Computed values

crystal  symmetry  case  measured  functional  remark  result
orthorhombic BaPtAuAs2  Cmme  rubidium-for-barium substitution, substitution level 1/6  -  r2SCAN  -  lattice constant a 6.516 Å; lattice constant b 6.518 Å; lattice constant c 10.32 Å; mean distance from the doped site to its 18 nearest neighbours 3.527 Å; change in volume per atom -0.193 %
trigonal Au6GeBi2  P-3m1  -  -  PBEsol  -  lattice constant a 5.848 Å; lattice constant c 6.132 Å; density 15.29 g/cm³; mean distance to the nearest neighbour 2.743 Å; shortest distance between two atoms 2.634 Å
rhombohedral ordered Mg0.2Cd0.8Te  R3m  sulfur-for-tellurium substitution (site 5 of 5), substitution level 1/20  -  r2SCAN  -  lattice constant a 4.603 Å; lattice constant c 56.21 Å; mean distance from the doped site to its 4 nearest neighbours 2.590 Å; change in volume per atom -1.681 %
KLaSiSe4  P21  In substituting for Si, 1 in 4  -  r2SCAN  -  lattice constant a 7.016 Å; lattice constant b 6.861 Å; lattice constant c 9.161 Å; mean distance from the doped site to its 4 nearest neighbours 2.558 Å; change in volume per atom 0.688 %
MnCoGe  P63/mmc  -  a = 4.067, c = 5.284 Å (neutron diffraction)  PBEsol  -  lattice constant a 4.022 Å; lattice constant c 5.020 Å
rhombohedral Ba3MoO6  R-3  tungsten-for-molybdenum substitution (site 2 of 2), substitution level 1/4  -  r2SCAN  -  lattice constant a 10.31 Å; lattice constant c 11.99 Å; mean distance from the doped site to its 6 nearest neighbours 1.946 Å; change in volume per atom 0.151 %
tetragonal MnPdNiAu  I-4m2  -  -  r2SCAN  doubtful  lattice constant a 3.916 Å; lattice constant c 7.496 Å
tetragonal Ba2CaAu  P4mm  strontium-for-barium substitution (9-fold site), substitution level 1/16  -  r2SCAN  -  lattice constant a 3.925 Å; lattice constant c 10.71 Å; mean distance from the doped site to its 9 nearest neighbours 3.627 Å; change in volume per atom -0.742 %
Pt3NiAl2  C2/m  -  -  r2SCAN  -  lattice constant a 3.900 Å; lattice constant b 11.83 Å; lattice constant c 3.572 Å
HfO2  Pca21  H substituting for O (4-fold site), 12.5% H  -  HSE06  -  lattice constant a 5.245 Å; lattice constant b 5.068 Å; lattice constant c 5.001 Å; change in volume per atom -0.662 %
rock-salt tantalum carbide  Fm-3m  indium-for-tantalum substitution, substitution level 1/27  -  r2SCAN  -  lattice constant a 4.473 Å; mean distance from the doped site to its 6 nearest neighbours 2.297 Å; change in volume per atom 0.718 %
monoclinic In2Ga2Al3N7  Cm  germanium-for-aluminum substitution (site 3 of 3), substitution level 1/6  -  r2SCAN  -  lattice constant a 23.34 Å; lattice constant b 3.237 Å; lattice constant c 4.608 Å; mean distance from the doped site to its 4 nearest neighbours 1.917 Å; change in volume per atom 1.522 %